{"compound": "Cd₃Hg₂S₃Se₂", "space_group": "R3m, No. 160", "system": "(0001) in-plane biaxial strain of -1.5%", "method": "DFT-r2SCAN", "lowest optical phonon frequency at Γ (imaginary shown as negative) [cm^-1]": 15.22}
{"compound": "ZrTi2N3", "space_group": "P-3m1", "system": "at 7.5 GPa", "method": "DFT-PBEsol", "lowest optical phonon frequency at Γ (imaginary shown as negative) [cm^-1]": 181.4}
{"compound": "HgZn₅Se₆ (mercury zinc selenide)", "space_group": "Pm, No. 6", "method": "PBEsol+D3(BJ)", "calculated E_gap [eV]": 0.56}
{"compound": "TaN", "space_group": "P63/mmc", "method": "DFT (LDA)", "lowest optical phonon frequency at Γ (imaginary shown as negative) [cm^-1]": 126.1}
{"compound": "MnP-type nickel monosilicide", "space_group": "Pnma, No. 62", "method": "DFT-PBE", "unit-cell parameter a [Å]": 5.145, "unit-cell parameter b [Å]": 3.389, "cell length c [Å]": 5.607, "mass density [g cm⁻³]": 5.896, "mean nearest-neighbor separation [Å]": 2.286, "measured": "a = 5.173, b = 3.338, c = 5.605 Å (diffraction, on the paper's own axes), density 5.92 g/cm³"}
{"compound": "Mo₄Se₇S", "system": "two-dimensional structure, under an in-plane biaxial strain of +1%", "method": "MS2", "remark": "doubtful", "E_vac − E_CBM [eV]": 4.01}
{"compound": "TiNbCAl", "space_group": "R3m, No. 160", "method": "PET-MAD-S 1.6 (machine-learned potential)", "bulk modulus K [GPa]": 153, "measured": "TiNbCAl (alloy, P63/mmc): bulk modulus 183 GPa (synchrotron XRD in diamond anvil cell)"}
{"compound": "Ge (germanium)", "space_group": "P4₃2₁2, No. 96", "method": "Tersoff (force field)", "mean atomic volume [Å3/atom]": 21.8, "measured": "volume 20.45 Å³/atom (diffraction)"}
{"compound": "PbMgSe2", "space_group": "R3m", "method": "rev-vdW-DF2", "conduction-band effective mass [m₀]": 0.33}
{"compound": "Sc₂TaNbO₈ (scandium tantalum niobium oxide)", "space_group": "P2, No. 3", "system": "-2.25% uniaxial deformation along [001]", "method": "DFT-r2SCAN", "ΔE vs. the undeformed cell [meV per atom]": 4.251, "uniaxial stress σ (positive in tension) [GPa]": -4.983}
{"compound": "MgSnO₂ (magnesium tin oxide)", "space_group": "Imma, No. 74", "method": "HSE06@PBE", "calculated E_gap [eV]": 2.36}
{"compound": "LaTiAl₂O₆ (lanthanum titanium aluminum oxide)", "space_group": "R32, No. 155", "system": "at a pressure of 8 GPa", "method": "DFT-PBE", "mean atomic volume [Å3/atom]": 10.0}
{"compound": "Pb₂FeNbO₆ (lead iron niobium oxide)", "space_group": "P4/mmm, No. 123", "system": "+0.8% uniaxial deformation along [001]", "method": "DFT (LDA)", "DOS near E_F (about ±0.2 eV) [states/eV per atom]": 0.319, "near-E_F spin polarization [%]": -47.51, "largest single-site spin moment (m_max) [μB]": 2.900, "measured": "unstrained PbFe0.5Nb0.5O3 (alloy, rhombohedral perovskite, R3): ordered moment 0.8 μB (polycrystal, for Fe, 77 K, neutron diffraction)"}
{"compound": "Ir2CoNi5Si8", "space_group": "Pm", "system": "-1% uniaxial strain along [010]", "method": "DFT-PBE", "DOS near E_F (about ±0.4 eV) [states/eV per atom]": 0.327, "ΔE vs. the undeformed cell [meV per atom]": 0.155, "uniaxial stress σ (positive in tension) [GPa]": -0.646}
{"compound": "Mn₅O₈ (manganese oxide)", "space_group": "C2/m, No. 12", "method": "DFT-PBEsol", "unit-cell parameter a [Å]": 9.581, "unit-cell parameter b [Å]": 5.661, "cell length c [Å]": 4.859, "mass density [g cm⁻³]": 5.141, "mean nearest-neighbor separation [Å]": 1.886, "lattice angle β of the conventional cell [°]": 99.25, "measured": "a = 10.372, b = 5.733, c = 4.86 Å (298 K, neutron powder diffraction, on the paper's own axes), density 4.85 g/cm³ (monoclinic, 293 K)"}
{"compound": "Co₄Hf₄Ge₇ (cobalt hafnium germanide)", "space_group": "I4/mmm, No. 139", "method": "PET-OMat-S (machine-learned potential)", "mean atomic volume [Å3/atom]": 15.1}
{"compound": "CdGa₂S₄ (cadmium gallium sulfide)", "space_group": "Fd3̄m, No. 227", "method": "DFT-r2SCAN", "conduction-band effective mass [m₀]": 0.29, "measured": "CdGa2S4 (I-4): electron mass 0.19 m_e (single crystal, in the basal plane, 10 K, analysis of measured exciton spectra)"}
{"compound": "TaNbP₂ (tantalum niobium phosphide)", "space_group": "Imm2, No. 44", "system": "+3% uniaxial deformation along [010]", "method": "WC", "mean atomic volume [Å3/atom]": 15.8}
{"compound": "Ru₂FeNi intermetallic", "space_group": "C2/m, No. 12", "system": "+2.4% biaxial strain in (001), no Poisson relaxation", "method": "DFT-PBEsol", "net magnetic moment μ [μB per atom]": 0.57}
{"compound": "CaH₂ (calcium dihydride)", "space_group": "P4/nmm, No. 129", "system": "at a pressure of 16 GPa", "method": "PBE+D3(BJ)", "mean atomic volume [Å3/atom]": 9.2, "measured": "CaH2 (Pnma) at ambient pressure: volume 11.98 Å³/atom (diffraction)"}
{"compound": "BiYO2Te", "space_group": "I4mm", "system": "+0.8% uniaxial strain along [100]", "method": "PBE+D3(BJ)", "remark": "without LO-TO splitting", "top zone-centre optical mode [cm^-1]": 461}
{"compound": "Sr₂MnCrO₆ (strontium manganese chromium oxide)", "space_group": "P4/mmm, No. 123", "method": "DFT-PBEsol", "net magnetic moment μ [μB per atom]": 0.50}
{"compound": "Na₄HgSb₂ (sodium mercury antimonide)", "space_group": "R3̄m, No. 166", "method": "PET-OMat-S (machine-learned potential)", "mean atomic volume [Å3/atom]": 34.6}
{"compound": "SnGe₃Si₂N₈", "space_group": "Pm, No. 6", "system": "(001) in-plane biaxial strain of +3%", "method": "HSE06@PBE", "calculated E_gap [eV]": 3.26}